{"compound": "WSb2O6", "space_group": "P-1, no. 2", "method": "HSE06 hybrid DFT", "theoretical least direct gap [eV]": 2.46, "theoretical band gap with spin-orbit coupling [eV]": 2.44, "theoretical least direct gap with spin-orbit coupling [eV]": 2.44, "experiment": "WSb2O6 (P-1): band gap 2.38 eV (nanostructure, UV-vis absorption edge of a suspension), band gap 2.42 eV (nanostructure, UV-vis absorption edge of a suspension)"}
{"compound": "Sr4Rh2ZrO9", "space_group": "P321", "method": "HSE06 hybrid DFT", "theoretical least direct gap [eV]": 3.90, "theoretical band gap with spin-orbit coupling [eV]": 3.81}
{"compound": "PdHg2KF8", "space_group": "P-1, no. 2", "method": "HSE06 hybrid DFT", "theoretical least direct gap [eV]": 3.34}
{"compound": "TaU3Rb2O12", "space_group": "C2/m, no. 12", "method": "r2SCAN+U", "theoretical least direct gap [eV]": 1.44, "theoretical band gap with spin-orbit coupling [eV]": 1.09}
{"compound": "TiRbF4", "space_group": "Cmcm, no. 63", "method": "r2SCAN+U", "theoretical least direct gap [eV]": 2.18}
{"compound": "RbSbO5H4", "space_group": "P-1, no. 2", "method": "r2SCAN meta-GGA", "theoretical least direct gap [eV]": 4.27, "theoretical band gap with spin-orbit coupling [eV]": 4.25}
{"compound": "Re2Ac3O10", "space_group": "C2/m, no. 12", "method": "HSE06 hybrid DFT", "theoretical least direct gap [eV]": 1.40}
{"compound": "IrMnTiSi", "space_group": "F-43m, no. 216", "method": "HSE06 hybrid DFT", "theoretical least direct gap [eV]": 1.91, "theoretical band gap with spin-orbit coupling [eV]": 1.25, "theoretical least direct gap with spin-orbit coupling [eV]": 1.86}
{"compound": "FeNa5F8", "space_group": "Cmmm, no. 65", "method": "r2SCAN+U", "theoretical least direct gap [eV]": 4.40}
{"compound": "CrLi2O3", "space_group": "C2/c, no. 15", "method": "HSE06 hybrid DFT", "theoretical least direct gap [eV]": 3.58}
{"compound": "Rb2Se", "space_group": "Pnma, no. 62", "method": "HSE06 hybrid DFT", "theoretical least direct gap [eV]": 2.74, "theoretical band gap with spin-orbit coupling [eV]": 2.69}
{"compound": "Mn2Mg11O13", "space_group": "Immm, no. 71", "method": "r2SCAN+U", "theoretical least direct gap [eV]": 3.49}